DFT results

- monoclinic SiGe5N8 in Pm: MACE-MPA-0 (machine-learned potential) atomic volume 12 Å³/atom
- wurtzite AlN in P63mc: HSE06@PBE calculated electronic band gap 5.5 eV; vs experiment: band gap = 6.0 eV (hexagonal)
- orthorhombic CaPtGa in Pnma: PBEsol atomic volume 19 Å³/atom; vs experiment: volume = 20.14 Å³/atom (diffraction)
- Ga3SbAs2 in P3m1, (11-20) surface, 8.4 Å film: PBE average nearest-neighbor distance 2.515 Å, separation of the film's two opposite outermost atomic planes 7.275 Å, shortest interatomic distance 2.470 Å
- hexagonal Sr2Sc2CAs2 in P-6m2, neutral vacant C site (Va_{C}), 28-atom host supercell: r2SCAN density of states N(E) averaged over approximately E_F ± 0.4 eV 0.401 states/eV per atom
- orthorhombic YSc2N3 in Immm: PBEsol atomic volume 12 Å³/atom
- PbCdTe2 in P63mc: HSE06 calculated smallest direct gap 1.730 eV
- wurtzite AlAs in P63mc, (11-20) surface, 10.0 Å film: PBE (remark: doubtful: it includes the strain energy of another functional's geometry) γ_surf 0.7 J/m^2
- trigonal In3P2As in P-3m1: rSCAN density of states N(E) averaged over approximately E_F ± 0.4 eV 0.429 states/eV per atom
- tetragonal SrFe2As2 (Sr-122) in I4/mmm: PET-OMat-S (machine-learned potential) atomic volume 18 Å³/atom; vs experiment: volume = 19.04 Å³/atom (diffraction)
- monoclinic Ge15Si in Pm: GFN1-xTB (tight binding) calculated highest occupied to lowest unoccupied eigenvalue gap 0.000 eV
- tetragonal Nb4N5 in I4/m: RPBE density of states N(E) averaged over approximately E_F ± 0.4 eV 0.234 states/eV per atom
- TlAlPAs in P3m1, neutral Tl vacancy, 36-atom cell: LDA (remark: doubtful) cell spin magnetic moment 0.000 μ_B, maximum site-projected spin moment 0.000 μ_B
- monoclinic In3NPAs in Cm: PBE heat of formation 0.0 eV per atom
- orthorhombic CdHgZnTe3 (100) in Imm2, 6.7 Å thick: RPBE calculated electronic band gap 1.5 eV
- WSSe in Cm, sheet, 2 layers: PBE+D3(BJ) cleavage energy E_cl 0.6 J/m^2
- hexagonal WMoS4 in P-6m2, neutral vacant Mo site (Va_{Mo}), 24-atom host supercell: B3LYP (remark: doubtful: the moment doesn't fit the electron count, so bands are partly filled on this k-mesh) calculated highest occupied to lowest unoccupied eigenvalue gap 0.000 eV, cell spin magnetic moment 1.5 μ_B, maximum site-projected spin moment 0.181 μ_B
- rock-salt zinc oxide in Fm-3m, neutral O self-interstitial (O_{i}), 32-atom host supercell: PBE0@PBE calculated maximum bandgap in the neighbourhood of the Fermi energy 3.369 eV, calculated highest occupied to lowest unoccupied eigenvalue gap 3.369 eV; vs experiment: undoped ZnO (hexagonal): band gap = 3.2 eV (300 K, direct)
- monoclinic TeSe5 (100) in C2, 21.0 Å thick: PBE0@PBE calculated smallest direct gap 1.597 eV
- MoTe2 (molybdenum ditelluride), atomically thin sheet: PBEsol ionization energy 4.9 eV
- LN-type zinc metastannate, Cu substitutional on Zn (Cu_{Zn}), 1-in-8 replacement: PBEsol cell spin magnetic moment 1.001 μ_B, maximum site-projected spin moment 0.610 μ_B
- WCrO6 in P4/n, sheet, 1 layer: LDA ionization energy 8.7 eV
- tetragonal Hf4TiN5 in I4/mmm, neutral vacant Hf site (Va_{Hf}) (site 2 of 2), supercell size: 50 atoms, reference: pure elements: SevenNet-l3i5 (machine-learned potential) formation enthalpy 2.4 eV
- tetragonal BaSrTi2O6 (BST50) in I4mm: PBE direction-averaged optical dielectric constant 5.894, orientationally averaged refractive index in the long-wavelength limit 2.428; vs experiment: Ba0.5Sr0.5TiO3 (alloy, Pm-3m): electronic permittivity = 5.48 (298 K, square of refractive index, film deposited at 50% OMR, refractive index squared), refractive index = 2.37 (film, at 600 nm, 298 K)
- KO3Cl phase II (11-20) in R3m, 5.7 Å thick: r2SCAN average nearest-neighbor distance 1.736 Å, separation of the film's two opposite outermost atomic planes 4.742 Å, shortest interatomic distance 1.487 Å
- trigonal InGa3N4 in P3m1, neutral vacant In site (Va_{In}), supercell size: 32 atoms, reference: pure elements: r2SCAN (remark: doubtful: it includes the strain energy of another functional's geometry) formation enthalpy 5.6 eV
- monoclinic ZrSeS2 in Pm: PET-OMAD-S+D3(BJ) (machine-learned potential) atomic volume 20 Å³/atom
- tetragonal MoGeSi (110) in I4mm, 9.2 Å thick: PBE (remark: doubtful: it includes the strain energy of another functional's geometry) γ_surf 1.9 J/m^2
- BN in P-6m2, sheet, 3 layers: LDA cleavage energy E_cl 0.2 J/m^2
- orthorhombic Cd2Zn2SeS3 in Fmm2: PBEsol directional harmonic mean hole mass ⟨1/m_h*⟩⁻¹ 0.275 m0, modulus of rigidity (Hill average) 23.24 GPa, isotropic Young's modulus in the Voigt–Reuss–Hill (VRH) scheme 62.44 GPa, ω_max(Γ) of the simulation cell 305.8 cm^-1, energy of mixing ΔE_mix (reference states: CdZnS2 and CdZnSe2, both in space group P-4m2) 3.961 meV atom⁻¹
- orthorhombic CoNi4Si5 in Cmmm: LDA density of states N(E) averaged over approximately E_F ± 0.4 eV 0.358 states/eV per atom
- monoclinic Pt2Ni3 (001) in C2/m, 4.2 Å thick: vdW-DF-cx net magnetic moment μ 0.7 μB/atom